Computed values

BeC4K2O8 (Pnma, #62) / r²SCAN / cell volume per atom: 13 Å^3/atom [expt.: volume = 13.14 Å³/atom (diffraction)]
FeNPtV2 (P4/mmm, #123) / r²SCAN / formation energy from the elements: -0.7 eV atom⁻¹
KPt2S3 (R-3m) / r²SCAN / electron eff. mass (ab plane): 0.42 mₑ / effective electron mass in the c direction: 1.1 mₑ
Nb3RhTi4 (Pmmm, #47) / r²SCAN / average partial charge on titanium by Bader partitioning: 0.94 e / average partial charge on niobium by Bader partitioning: -0.64 e / average partial charge on rhodium by Bader partitioning: -1.83 e
Pd3Sc2Sr (P4/mmm, #123) / r²SCAN / 400–700 nm absorption cross section per volume of a sphere in water in the small-particle limit: 32 μm²/μm³ / 700–1350 nm absorption cross section per volume of a sphere in water in the small-particle limit: 5.9 μm²/μm³
Mg2Ag2Ga (Cmc21) / r²SCAN / formation energy from the elements: -0.1 eV atom⁻¹
GeInSn2Te4 (P2/m, #10) / r2SCAN+rVV10 / 4s-projected electron count per Ge site in the occupied bands: 1.9 / occupied Ge 4s band centre relative to EF: -7.67 eV / 4p-projected electron count per Ge site in the occupied bands: 2.1 / 5s-projected electron count per Te site in the occupied bands: 1.7 / occupied Te 5s band centre relative to EF: -11.60 eV / 5p-projected electron count per Te site in the occupied bands: 4.2
Cs2KMg2F7 (I4/mmm) / r²SCAN / magnitude of e²qQ/h at the K site: 0.174 MHz / highest nuclear quadrupole resonance frequency of potassium: 0.087 MHz / electric field gradient (EFG) Vzz at magnesium nuclei: -1.00 ×10²¹ V/m² / asymmetry parameter of the electric field gradient at Mg: 0.00 / magnitude of e²qQ/h at the Mg site: 4.79 MHz / highest nuclear quadrupole resonance frequency of magnesium: 1.44 MHz
MnNpS5Sn2 (Cmc2_1, #36) / r2SCAN+rVV10 / cell volume per atom: 25 Å^3/atom
Au2Ni7 (P-31m, #162) / r²SCAN / imaginary dielectric function ε2 (interband only) at 0.5 eV: 85 / imaginary dielectric function ε2 (interband only) at 0.75 eV: 46 / imaginary dielectric function ε2 (interband only) at 1 eV: 33 / imaginary dielectric function ε2 (interband only) at 1.25 eV: 26 / imaginary dielectric function ε2 (interband only) at 1.5 eV: 27 / imaginary dielectric function ε2 (interband only) at 2 eV: 17
LaYPdAg (F-43m) / r²SCAN / D(EF): 0.76 per eV per atom
CaCu3Sn2 (C2/m, #12) / r²SCAN / R at λ = 450 nm: 49 % / R at λ = 550 nm: 44 % / R at λ = 633 nm: 51 % / R at λ = 650 nm: 53 %
NpBr4 (C2/m) / r2SCAN+rVV10 / average partial charge on neptunium by Bader partitioning: 2.13 e / average partial charge on bromine by Bader partitioning: -0.53 e
C14H20CuN4O12Zn (P-1) / HSE / magnitude of the largest Cu magnetic moment within atomic spheres: 0.70 μB
Al2CuZr5 (Pbam, #55) / r²SCAN / cell volume per atom: 20 Å^3/atom
Ho3CuSnS7 (P63) / r2SCAN shifted to the HSE06 gap / long-wavelength refractive index: 2.60 / clamped-ion dielectric permittivity ε(∞): 6.78 / refractive index at 589 nm: 2.78 / long-wavelength Δn: 0.012 / birefringence Δn at 589 nm: 0.026 / photon energy at which the direct absorption coefficient reaches 1 μm⁻¹: 2.75 eV
I-phase Cu2MoS4 / r2SCAN+rVV10 / bulk-to-shear modulus ratio: 1.49 / speed of sound (longitudinal): 3.93 km s⁻¹ / shear-wave speed cs: 2.34 km s⁻¹ / mean sound speed: 2.59 km s⁻¹ / Debye temperature (ΘD): 280 K / minimum lattice contribution to the thermal conductivity: 0.63 W m-1 K-1
P2TaTi2 (P4/mbm, #127) / r²SCAN / spectral extent of optical hyperbolicity: 0.00 eV / mean imaginary part of the interband dielectric function from 800 to 2500 nm: 44
Al2O12PbSe4 (P1, #1) / r2SCAN + spin-orbit coupling / spin-orbit-induced spin splitting in the valence band: 0.00 meV / SOC-induced conduction-band spin splitting: 160 meV
Pd4Rb2S17U6 (P4/mnc, #128) / r²SCAN / ⟨V_Bader⟩(Rb): 27.5 Å^3 / ⟨V_Bader⟩(Pd): 18.7 Å^3 / ⟨V_Bader⟩(U): 18.8 Å^3 / ⟨V_Bader⟩(S): 26.1 Å^3
C17H11MnN5S2 (C2/c) / HSE / calculated min. direct gap: 2.80 eV
Mn2RhV3 (P4/mmm, #123) / r²SCAN / imaginary dielectric function ε2 (interband only) at 0.5 eV: 90 / imaginary dielectric function ε2 (interband only) at 0.75 eV: 47 / imaginary dielectric function ε2 (interband only) at 1 eV: 30 / imaginary dielectric function ε2 (interband only) at 1.25 eV: 28 / imaginary dielectric function ε2 (interband only) at 1.5 eV: 28 / imaginary dielectric function ε2 (interband only) at 2 eV: 22
GePtS3 (C2/m, #12) / r2SCAN+rVV10 / slope of Eg versus pressure: -63.0 meV/GPa / calculated dE_g/d ln V: 1.51 eV / calculated logarithmic volume derivative of the minimum direct bandgap: 1.51 eV / bulk modulus: 23.9 GPa
SrLaAuZn (P4mm) / r²SCAN / real part of the dielectric function at 633 nm: -8.5 / ε2 at 633 nm: 13